Sr6AgIn (space group I4/mmm) | DFT-r2SCAN | lattice constant a: 5.803 Å | c-axis lattice parameter: 20.75 Å | density: 3.558 g/cc | average nearest-neighbor distance ⟨d_NN⟩: 3.617 Å | shortest Ag–X distance (X in the first shell): 3.454 Å | maximum first-shell bond length around silver: 3.454 Å
Ba3ZrTi2O9 (space group Cmmm), at 6 GPa | evGW@r²SCAN | computed E_gap: 4.45 eV
CsNaTlPO4 (space group I-4) | DFT-HSE06 | computed E_gap: 4.84 eV
MnNi2 (space group Cm) | DFT-PBEsol | V/N: 10.8 Å^3/atom
omega-phase Ti, -0.5% uniaxial strain along [0001] | MEAM (force field) | V/N: 17.4 Å^3/atom; vs expt.: unstrained Ti (P63/mmc): volume 17.64 Å³/atom (diffraction)
IrPO2F6 (space group Cmmm) | r²SCAN+D3(BJ) | conduction-band effective mass: 2.56 mₑ
ordered Ge0.8Si0.2C (space group Cm), +0.5% uniaxial strain along [010] | DFT-r2SCAN | total energy per atom referenced to zero strain: 0.158 meV/atom | applied uniaxial stress (σ > 0 for tension): 0.955 GPa
NdCuCoP2 (space group I-4m2) | DFT-HSE06 | computed E_gap: 0.00 eV
La4Zn3 (space group R-3) | DFT-r2SCAN (remark: without LO-TO splitting) | highest-frequency Γ mode without LO–TO splitting: 126 1/cm
LiLa2TaO6 (space group P2_1/c), at 3 GPa | MACE-MPA-0 (machine-learned potential) | V/N: 12.9 Å^3/atom
CsFeSb (space group P4/nmm) | TASK | computed E_gap: 0.00 eV
tetragonal BaWO4, -3.6% uniaxial strain along [001] | evGW0@r²SCAN | computed E_gap: 7.50 eV
Co2CrGaO6 (space group R3), -1.6% biaxial strain in the (0001) plane | DFT-HSE06 | largest atomic spin magnetic moment: 2.810 μ_B | median energy of optical excitations: 4.593 eV
MnAu5 (space group Cmmm) | DFT-r2SCAN | formation energy per atom: -0.15 eV/atom
Co3Ni (space group I4/mmm), +2% uniaxial strain along [110] | MS-B86bl | total magnetic moment per atom: 1.52 μB/atom
rocksalt HgTe (space group Fm-3m), at 1 GPa | DFT-HSE06 | near-Fermi-level density of states (DOS, window half-width ≈ 0.2 eV): 0.467 states/eV per atom | average Fermi velocity: 9.188 10⁵ m/s
Pb3GeO5 (space group P-43m) | DFT-r2SCAN | conduction-band effective mass: 0.24 mₑ
C8H7BrO2 (space group P-1), at 8 GPa | r²SCAN+D3(BJ) | maximum first-shell bond length around carbon: 1.452 Å | volumetric strain: -23.32 %
LiLu2NbO6 (space group P21/c) | SevenNet-0 (machine-learned potential) | V/N: 12.0 Å^3/atom
Mg2CuGaSe4 (space group Aem2) | DFT-PBEsol | formation energy per atom: -0.80 eV/atom
CrPt9Cu2 (space group P4/mmm) | DFT-PBEsol | formation energy per atom: -0.15 eV/atom
27H-SiC | GFN1-xTB (tight binding) | computed E_gap: 2.27 eV; vs expt.: SiC (α, P63mc): band gap 3.0 eV (300 K)
KSbBr4 (space group C2/m) | r²SCAN+D3(BJ) (remark: doubtful) | conduction-band effective mass: 0.69 mₑ
Zr8Co6PdPt (space group P2/m) | SevenNet-l3i5 (machine-learned potential) (remark: doubtful: it relaxed to a cell whose proportions differ from the given one's by over 8%; without LO-TO splitting) | highest-frequency Γ mode without LO–TO splitting: 215 1/cm
Y3NiAg2 (space group P4/mmm) | AM05 (remark: doubtful: it includes the strain energy of another functional's geometry) | formation energy per atom: -0.30 eV/atom
PtAgCuAl (space group Pmmm), +2.25% shear strain between [010] and [100] | DFT-PBEsol | near-Fermi-level density of states (DOS, window half-width ≈ 0.2 eV): 0.384 states/eV per atom | average Fermi velocity: 6.832 10⁵ m/s | total energy per atom referenced to zero strain: 2.231 meV/atom | shear component of the stress tensor: 2.179 GPa
CaGa4O7 (space group C2/c), +1.5% shear strain between [100] and [010] | PET-OMat-S+D3(BJ) (machine-learned potential) | total energy per atom referenced to zero strain: 0.199 meV/atom | shear component of the stress tensor: 0.331 GPa
CB4Cl6O (space group R3m), at 0.5 GPa | r²SCAN+D3(BJ) | V/N: 20.4 Å^3/atom; vs expt.: CB4Cl6O (R3m) at ambient pressure: volume 22.69 Å³/atom (292 K, diffraction)
Sb2Se3 (space group P-3m1) | PBEsol+D3(BJ) | bulk modulus B_0: 55 GPa; vs expt.: Sb2Se3 (Pnma): bulk modulus 32.7 GPa (powder, pressure-volume equation of state)
BaRhTeO6 (space group P312) | WC (remark: doubtful: it includes the strain energy of another functional's geometry) | formation energy per atom: -1.51 eV/atom
Ti4MnCu (space group P4/mmm) | PET-OMat-S (machine-learned potential) | V/N: 15.0 Å^3/atom
C4H4N8 (space group P21/c), at 4 GPa | r²SCAN+D4 | computed E_g (direct): 2.292 eV